Calculations on WCuRu3 (space group Cm) with DFT (PBEsol) yield a calculated band gap of 0.00 eV.

With HISS, we obtain for FeCo4Pt (space group P6/mmm) (under +4.5% shear between [0001] and [11-20]) a calculated band gap of 0.00 eV.

Calculations on Cd4SSe2Te (space group P-4m2) (-1% strain applied along the [001] axis) with DFT (PBEsol) yield a calculated band gap of 0.45 eV.

With DFT (PBEsol), we obtain for Ba3Cu4Sb4 (space group C2/m) a calculated band gap of 0.00 eV.

Calculations on BaWAs3 (space group C2/m) with HSE06 hybrid DFT yield a calculated band gap of 0.00 eV.

Calculations on NiTi (space group P-3) with HSE06 hybrid DFT yield a calculated band gap of 0.00 eV. In the lab, NiTi (phase not stated) shows a band gap of 0 eV (metallic, no gap).

With HSEsol, we obtain for Ga2B4N3P3 (space group P3m1) a calculated band gap of 0.00 eV.

With TPSS, we obtain for Nb2RuIrO8 (space group Imm2) a calculated band gap of 0.00 eV.

Calculations on L12 TaCo3 (+3% strain applied along the [111] axis) with vdW-DF2 yield a calculated band gap of 0.00 eV.

Calculations on Ni2CoAl3 (space group P4/mmm) with HSE06 hybrid DFT yield a calculated band gap of 0.00 eV.

Calculations on SrCa4MgSe6 (space group C2/m) with HSE06 hybrid DFT yield a calculated band gap of 3.13 eV.

Calculations on Al4NP2Sb (space group Amm2) (Pm ordering, 62% unlike pairs) with HSE06 hybrid DFT yield a calculated band gap of 0.00 eV.

With HSE06 hybrid DFT, we obtain for manganese disulphide (space group P-3m1) ((0001) in-plane biaxial strain of +1.2%) a calculated band gap of 0.00 eV. As measured, unstrained MnS2 (Pa-3) has a band gap of 2.0 eV (approximate value quoted from Zhou et al.).

With HSE06@PBE, we obtain for In5Ga3Te8 (space group P3m1) a calculated band gap of 0.83 eV.

With DD-PBE0, we obtain for SnBrI (space group Pnma) ((001) in-plane biaxial strain of +1.5%) a calculated band gap of 3.13 eV.

With Hartree-Fock, we obtain for BaPbAl4S8 (space group P422) ((100) in-plane biaxial strain of +1.5%) a calculated band gap of 9.85 eV.

Calculations on CeSi2 (space group I41/amd) with v2-sregTM yield a calculated band gap of 0.00 eV. As measured, CeSi2 (I41/amd) has a band gap of 0 eV (ThSi2 type, a metal, no gap).

With HSE03, we obtain for USn (space group Pm-3m) a calculated band gap of 0.00 eV.

Calculations on V3Cr4 (space group R-3) (-0.5% strain applied along the [0001] axis) with DFT (PBEsol) yield a calculated band gap of 0.00 eV.

Calculations on Zn4ScAlO7 (space group P63/mmc) with HSE06 hybrid DFT yield a calculated band gap of 3.67 eV.

With HSE06+D3, we obtain for SnPt2S3Se3 (space group P3m1) a calculated band gap of 1.18 eV.

Calculations on Ba2LiO2F (space group R-3m) with HSE06 hybrid DFT yield a calculated band gap of 4.16 eV.

Calculations on LiSn2Cl5 (space group P1) with DFT-LDA yield a calculated band gap of 2.32 eV.

Calculations on Sc2SeTe2 (space group R-3m) with HSE06 hybrid DFT yield a calculated band gap of 0.81 eV.

With DFT-LDA, we obtain for Hf3Sn2 (space group P4/mbm) a calculated band gap of 0.00 eV.

Calculations on copper cyanide (space group P6mm) (lattice parameters set to AuCN values) with r2SCAN meta-GGA yield a calculated band gap of 2.04 eV.

With DFT (PBEsol), we obtain for LaZn2 (space group Imma) ((010) in-plane biaxial strain of +1.5%) a calculated band gap of 0.00 eV.

With DFT (PBEsol), we obtain for Ti4MoCu3 (space group P4/mmm) a calculated band gap of 0.00 eV.

With DFT-LDA, we obtain for Pt2NiAg3 (space group C2/m) a calculated band gap of 0.00 eV.

Calculations on Pb2BiTaO6 (space group C2/m) (biaxially strained by -3% in the (100) plane, cell otherwise fixed) with DFT (PBEsol) yield a calculated band gap of 1.51 eV.

Calculations on MoTi2SnS8 (space group P3m1) with HSE06 hybrid DFT yield a calculated band gap of 0.00 eV.

Calculations on Sc5AgS8 (space group F-43m) ((111) in-plane biaxial strain of +0.5%) with DFT (PBEsol) yield a calculated band gap of 1.27 eV.